| compound | space group | method | remark | result | measured |
|---|---|---|---|---|---|
| Ag₂LaLi | P4/mmm, #123 | PW91 | - | single-crystal elastic constant C13 38.24 GPa; single-crystal elastic constant C33 49.91 GPa; single-crystal elastic constant C44 25.22 GPa; Poisson's ratio ν_H in the Hill approximation 0.326; longitudinal wave speed c_L in a polycrystal 3.289 km/s; polycrystalline transverse sound velocity 1.673 km/s | - |
| omega-Zr | P6/mmm | LDA | - | single-crystal elastic constant C13 56.04 GPa; single-crystal elastic constant C33 209.9 GPa; single-crystal elastic constant C44 29.18 GPa; Poisson's ratio ν_H in the Hill approximation 0.323; longitudinal wave speed c_L in a polycrystal 4.863 km/s; polycrystalline transverse sound velocity 2.488 km/s | Poisson's ratio 0.311 (ultrasonic velocities), longitudinal speed of sound 4.996 km/s (polycrystal, ultrasonic interferometry at about 7-11 GPa), transverse speed of sound 2.616 km/s (polycrystal, ultrasonic interferometry at about 7-11 GPa) |
| Al₃PAs₂ | I4̄m2, #119 | PBEsol | - | single-crystal elastic constant C13 58.25 GPa; single-crystal elastic constant C33 113.4 GPa; single-crystal elastic constant C44 53.67 GPa; Poisson's ratio ν_H in the Hill approximation 0.272; empirically predicted hardness H_V 6.259 GPa; longitudinal wave speed c_L in a polycrystal 6.348 km/s | - |
| CuMgS2 | P-4m2 | LDA | - | single-crystal elastic constant C13 75.82 GPa; single-crystal elastic constant C33 92.77 GPa; single-crystal elastic constant C44 9.93 GPa; Poisson's ratio ν_H in the Hill approximation 0.445; longitudinal wave speed c_L in a polycrystal 5.138 km/s; polycrystalline transverse sound velocity 1.621 km/s | - |
| ordered W₀.₅Mo₀.₅SSe | P6̄m2, #187 | GFN1-xTB (tight binding) | doubtful: it relaxed to a cell whose proportions differ from the given one's by over 8% | single-crystal elastic constant C13 10.69 GPa; single-crystal elastic constant C33 90.31 GPa; single-crystal elastic constant C44 12.07 GPa | - |
| InZnScO₄ | R3m, #160 | PBEsol | - | single-crystal elastic constant C13 95.64 GPa; single-crystal elastic constant C33 225.4 GPa; single-crystal elastic constant C44 52.18 GPa | - |
| TlCsBr₂ | P3̄m1, #164 | PBE | - | single-crystal elastic constant C13 9.45 GPa; single-crystal elastic constant C33 23.49 GPa; single-crystal elastic constant C44 7.51 GPa; Poisson's ratio ν_H in the Hill approximation 0.317; longitudinal wave speed c_L in a polycrystal 2.077 km/s; polycrystalline transverse sound velocity 1.076 km/s | - |
| ordered In₀.₂₅Ga₀.₇₅Te₀.₅Se₀.₅ | P3m1, #156 | PBE+D3(BJ) | - | single-crystal elastic constant C13 10.90 GPa; single-crystal elastic constant C33 37.83 GPa; single-crystal elastic constant C44 9.32 GPa | - |